DFT results

hybrid DFT (HSE06) gives TlPb(CO3)F [P-6m2] a computed band gap of 3.7 eV.
DD-r²SCANH with spin-orbit coupling predicts that gamma-tellurium(IV) oxide [P212121] has a computed band gap of 4.9 eV. As measured, TeO2 (α, P41212) has an optical gap of 3.75 eV.
DD-RSH-CAM with spin-orbit coupling gives Cd2PI [I-42d] a computed band gap of 2.3 eV.
HSE06+D3 gives scandium sesquiselenide (Sc2Se3) [C2/m] a computed band gap of 1.1 eV. Experiment gives Sc2Se3 (Fddd) a band gap of 2.13 eV.
DFT (r2SCAN) predicts that LiScO2 [I41/amd] has a computed band gap of 4.5 eV.
hybrid DFT (HSE06) gives LiBeP [F-43m] a computed band gap of 1.8 eV.
r²SCAN+D4 predicts that SiPCl [Pca21] has a computed band gap of 3.1 eV.
GW (G0W0 from r²SCAN) gives ordered Hf0.5Ti0.5O2 [I-4m2] a computed band gap of 4.0 eV. When Hf0.5Ti0.5O2 (orthorhombic, Pbcn) is measured, the optical gap is 3.42 eV (nanostructure, nanocrystalline sputtered film, allowed indirect transition, optical transmission).
hybrid DFT (HSE06) gives BCN [P3m1] a computed band gap of 5.3 eV.
hybrid DFT (HSE06) predicts that AlC2O3 [C2/m] has a computed band gap of 3.8 eV.
r²SCAN+rVV10 gives Zn3As2O3Cl6 [I-43m] a computed band gap of 4.0 eV.
hybrid DFT (HSE06) predicts that half-Heusler ScPdSb has a computed band gap of 0.5 eV. In experiments on it, the band gap is 0.23 eV.
hybrid DFT (HSE06) predicts that KSbP2Se6 [P21] has a computed band gap of 2.4 eV.
DFT (r2SCAN) predicts that Na7Zn3Cl13 [P63] has a computed band gap of 4.9 eV.
hybrid DFT (HSE06) predicts that aluminum orthovanadate (AlVO4) [I-4] has a computed band gap of 5.0 eV.
r²SCAN+rVV10 predicts that LiYSe2 [R-3m] has a computed band gap of 1.9 eV.